Sr2SiS4 (P21/m, #11), Bi substitutional on S (site 2 of 3), 1 in 16 by LAK -> calculated width of the largest electronic gap close to E_F 1.127 eV, calculated HOMO-LUMO gap 0.972 eV [expt.: undoped Sr2SiS4 (monoclinic P21/m): band gap 4.35 eV (powder, diffuse reflectance)]
MgAg2SnSe4 (I-4, #82), Bi substitutional on Sn, 1 in 4 by DFT-r2SCAN -> calculated width of the largest electronic gap close to E_F 0.607 eV, calculated HOMO-LUMO gap 0.000 eV
MoO3 (P1, #1), neutral missing O atom (site 9 of 12), 32-atom cell by DD-RSH-CAM -> calculated width of the largest electronic gap close to E_F 2.338 eV, calculated HOMO-LUMO gap 0.741 eV [expt.: undoped MoO3 (Pnma): band gap 2.9 eV (direct)]
Mg2SnZnO4 (Pmm2, #25), Cu substitutional on Zn, 1 in 4 by DD-RSH-CAM (remark: doubtful) -> calculated width of the largest electronic gap close to E_F 2.345 eV
AgAs2 (P21/c), Cd substituting for Ag, 1 in 8 by DFT-HSE06 -> calculated width of the largest electronic gap close to E_F 0.649 eV, calculated HOMO-LUMO gap 0.000 eV
monoclinic Ba2BiTaO6, Al substitutional on Bi, 1 in 4 by PBE0 -> calculated width of the largest electronic gap close to E_F 4.738 eV, calculated HOMO-LUMO gap 4.738 eV [expt.: Ba2BiTaO6 (R-3): band gap 3.2 eV (film, 40 nm, optical absorption)]
Y2O2BrI (P4mm, #99), Se substitutional on Br, 1 in 4 by r2SCAN+SOC -> calculated width of the largest electronic gap close to E_F 3.125 eV, calculated HOMO-LUMO gap 0.336 eV
Hg3ZnS2Se2 (Cmm2, #35), Au substitutional on Zn, 1 in 4 by DFT-HSE06 -> calculated width of the largest electronic gap close to E_F 0.619 eV, calculated HOMO-LUMO gap 0.000 eV
rutile PbO2, Lu substitutional on Pb, 25% Lu by DFT-HSE06 -> calculated width of the largest electronic gap close to E_F 0.535 eV, calculated HOMO-LUMO gap 0.000 eV, net spin magnetisation per cell 1 Bohr magnetons, largest on-site spin moment 0.295 Bohr magnetons [expt.: undoped PbO2 (β, P42/mnm): optical gap 1.7 eV]
RuSi4P4 (P1, #1), Pb substitutional on Si (site 2 of 4), 1 in 16 by DFT-HSE06 -> calculated width of the largest electronic gap close to E_F 2.154 eV, calculated HOMO-LUMO gap 2.154 eV [expt.: undoped RuSi4P4 (P1): optical gap 1.9 eV (at an unstated temperature, by diffuse reflectance)]
NaC2O2 (P21/c, #14) by DFT (LDA) -> calculated width of the largest electronic gap close to E_F 2.433 eV, calculated HOMO-LUMO gap 2.433 eV
InGa2AlSb4 (I-4, #82), neutral missing In atom, 32-atom cell by DFT-r2SCAN -> calculated width of the largest electronic gap close to E_F 0.598 eV, calculated HOMO-LUMO gap 0.000 eV
double perovskite MgLa2GeO6 by DD-RSH-CAM -> calculated width of the largest electronic gap close to E_F 7.380 eV, calculated HOMO-LUMO gap 7.380 eV
Al3P2As (P21), Si substituting for P (site 2 of 2), 1 in 16 by DD-RSH-CAM -> calculated width of the largest electronic gap close to E_F 1.712 eV, net spin magnetisation per cell 1 Bohr magnetons, largest on-site spin moment 0.139 Bohr magnetons
HfPtS4 (P-3m1) by r2SCAN+D3(BJ) -> calculated width of the largest electronic gap close to E_F 0.953 eV, calculated HOMO-LUMO gap 0.953 eV
Na2HfI6, neutral missing Na atom in a sheet, 36-atom cell by DFT-HSE06 -> calculated width of the largest electronic gap close to E_F 2.955 eV, calculated HOMO-LUMO gap 0.000 eV, net spin magnetisation per cell 1 Bohr magnetons, largest on-site spin moment 0.088 Bohr magnetons
argutite (GeO2), Nb substitutional on Ge, 1 in 16 by DD-r2SCANH (remark: doubtful) -> calculated width of the largest electronic gap close to E_F 2.450 eV [expt.: undoped GeO2 (rutile, P42/mnm): band gap 4.68 eV]
Cu3TeS3F (R3m, #160), neutral interstitial Cu, 32-atom cell by DFT-HSE06 -> calculated width of the largest electronic gap close to E_F 0.287 eV, calculated HOMO-LUMO gap 0.000 eV
ScVO4 (C2/c, #15), Y substitutional on Sc, 1 in 4 by DD-RSH-CAM -> calculated width of the largest electronic gap close to E_F 4.906 eV, calculated HOMO-LUMO gap 4.906 eV [expt.: undoped ScVO4 (I41/amd): optical gap 3.49 eV (77 K, lowest band of the luminescence excitation spectrum)]
BaRh4SO7 (R-3m), far pair by DFT-HSE06 -> calculated width of the largest electronic gap close to E_F 1.923 eV, calculated HOMO-LUMO gap 0.218 eV
Na2ScCrSe4 (P2/m), As substituting for Se (next to 1 Cr, 3 Na and 2 Sc), 1 in 16 by DFT-r2SCAN -> calculated width of the largest electronic gap close to E_F 0.248 eV, calculated HOMO-LUMO gap 0.210 eV
SnPtS3Se (Cm, #8) by HLE17 -> calculated width of the largest electronic gap close to E_F 1.334 eV, calculated HOMO-LUMO gap 1.334 eV
KGeO6I (P312, #149) by SOGGA11 -> calculated width of the largest electronic gap close to E_F 3.150 eV, calculated HOMO-LUMO gap 3.150 eV
Ga3AlP3As (Pmm2, #25) by revTPSS -> calculated width of the largest electronic gap close to E_F 1.388 eV, calculated HOMO-LUMO gap 1.388 eV
ScInO3 (R3, #146), Ge substitutional on In (site 1 of 2), 1 in 8 by r2SCAN+rVV10 -> calculated width of the largest electronic gap close to E_F 3.125 eV, calculated HOMO-LUMO gap 0.000 eV
ScInN2 (P-4m2) by OFR2 -> calculated width of the largest electronic gap close to E_F 1.274 eV, calculated HOMO-LUMO gap 1.274 eV
andalusite (Al2SiO5), Bi substitutional on Al (6-fold site), 1 in 8 by HLE17 -> calculated width of the largest electronic gap close to E_F 4.769 eV, calculated HOMO-LUMO gap 4.769 eV [expt.: undoped Al2SiO5 (andalusite, Pnnm): band gap 9.2 eV (300 K, normal-incidence specular reflectance)]
Cs3SnPSe7 (P-1, #2) by DFT (LDA) -> calculated width of the largest electronic gap close to E_F 1.363 eV, calculated HOMO-LUMO gap 1.363 eV [expt.: band gap 2.09 eV (triclinic)]
Mg3Al2GeO8 (Cm, #8), neutral Al-on-Mg antisite (site 3 of 3), 28-atom cell by DFT-HSE06 -> calculated width of the largest electronic gap close to E_F 3.842 eV, calculated HOMO-LUMO gap 0.000 eV
HfTaS3Se, Nb substituting for Ta in a sheet, 1 in 6 by DFT-HSE06 -> calculated width of the largest electronic gap close to E_F 0.371 eV
zinc-blende GaP (F-43m), Be substituting for Ga, 1 in 16 by rMS-RPBEl -> calculated width of the largest electronic gap close to E_F 1.797 eV, calculated HOMO-LUMO gap 0.000 eV [expt.: undoped GaP (F-43m): band gap 2.2 eV (surface-barrier photoresponse)]
MgSeO4 (I-4, #82), S substitutional on O, 1 in 16 by HISS -> calculated width of the largest electronic gap close to E_F 5.585 eV, calculated HOMO-LUMO gap 5.585 eV